Computed values

AlCoAg2 (P4/mmm, #123), pressurized to 2 GPa by WC -> mean Fermi velocity ⟨vF⟩ 3.154 10⁵ m/s
cubic ZrPbO3 by DFT (LDA) -> atomic volume 14 Å³ per atom [lab value: ZrPbO3 (Pbam): volume 14.25 Å³/atom (300 K, diffraction)]
PdAu4 (C2/m), +3% biaxial strain in the (010) plane, other dimensions held by DFT-PBEsol (remark: doubtful: the k-mesh, or the interpolation on it, may be too coarse) -> near-Fermi-level density of states (DOS, window half-width ≈ 0.2 eV) 0.364 states/eV per atom
Hf2BiLiO6 (C2/m, #12), (001) biaxial strain, ε = +0.8% by DFT-PBE -> atomic volume 16 Å³ per atom
WMoSe3S (P3m1) by PBE+D3(BJ) -> atomic volume 19 Å³ per atom
WSTe (Pm, #6) by PBE+D3(BJ) -> E_rel (reference: R3m ordering, 40% unlike pairs) -38.33 meV/atom
SbAs (R3m, #160), under +4.5% shear between [11-20] and [0001] by DFT (LDA) (remark: without LO-TO splitting) -> highest Γ-point phonon frequency 177 cm⁻¹
BiNaSeTe (R3m, #160) by DFT-PBE (remark: doubtful) -> harmonic mean of the directional hole effective masses 0.547 m_0
InSc3N4 (C2/m, #12), 42% unlike-species pairs, C2/m ordering by DFT-r2SCAN -> atomic volume 12 Å³ per atom
Ge3Si2C3 (P3m1, #156) by DFT (LDA) -> formation energy from the elements 0.3 eV atom⁻¹
MoHf3N4 (Imm2, #44), in the unit cell of Hf3ZrN4 by DFT (LDA) -> near-Fermi-level density of states (DOS, window half-width ≈ 0.2 eV) 0.427 states/eV per atom
Al11SmEu2 (Immm, #71) by PBE+U -> a 4.431 Å, cell length b 10.09 Å, c-axis length 12.92 Å
t-Te by DFT-PBEsol -> bulk modulus 37 GPa [lab value: bulk modulus 23 GPa (298 K)]
AlN (P63/mmc), started as NiAs type by DFT-PBE -> formation energy from the elements -1.1 eV atom⁻¹ [lab value: AlN (P63mc): formation enthalpy -318 kJ/mol (298.15 K)]
AlInB2As4 (R3m, #160) by PET-MAD-S 1.6 (machine-learned potential) -> elastic stiffness c44 39.44 GPa, polycrystalline Poisson's ratio ν (Hill average) 0.262, empirically estimated Vickers hardness 7.037 GPa, polycrystalline longitudinal sound velocity 5.391 km s⁻¹, polycrystalline shear wave velocity 3.060 km s⁻¹, Debye characteristic temperature from elastic data 377.5 K
NiPtGeSi (P4mm, #99) by DFT-PBEsol (remark: doubtful) -> near-Fermi-level density of states (DOS, window half-width ≈ 0.2 eV) 0.233 states/eV per atom